Crystal & Space group & System & measured & Functional & Remark & Result \\
\hline
zircon-type LuVO4 & - & Sb substituting for Lu, 1 in 6 & undoped LuVO4 (I41/amd): band gap 3.76 eV (optical absorption) & DD-r2SCANH & - & computed largest spacing between adjacent energy levels near the Fermi level 3.995 eV; computed HOMO-LUMO gap 3.995 eV \\
SnAg8Sr3 & Cm & Ar_{i}×, relative to the pure elements, supercell of 36 atoms & - & PBEsol & - & E_form 3.48 eV \\
Pd9Zr2Ge & P4/mmm & Nb_{Zr}, 1 out of 4 & - & TM & doubtful: the average over energy may be far from the value at the Fermi level itself, and can even change the other way & N(E) within ~0.4 eV of EF 0.362 states/eV per atom \\
Ga3AlIn2As4Sb2 & P1 & - & - & PET-OMAD-S (machine-learned potential) & - & Voigt–Reuss–Hill shear modulus 28.49 GPa; E_Hill 72.85 GPa; highest Gamma-point phonon wavenumber of the calculated cell 331.8 cm-1; InAl2As2Sb–InGa2As2Sb mixing energy (Cm endmembers as reference) -2.094 meV per atom; Poisson's ratio (Voigt–Reuss–Hill average) 0.278; Vickers hardness HV from an empirical formula 4.303 GPa \\